Calculated properties

smithsonite (ZnCO3) (+1.6% biaxial strain in the (0001) plane) was studied in DFT (PBEsol), where its static permittivity equals 11.1. Experimentally, unstrained ZnCO3 (R-3c) has a static permittivity of 9.58 (powder, coaxial line at 900 MHz).
Within PET-OMAD-S (machine-learned potential), Co3NiSi8 (space group #166) (+0.5% uniaxial strain along [11-20]) is found to have a volume of 12.6 Å³/atom.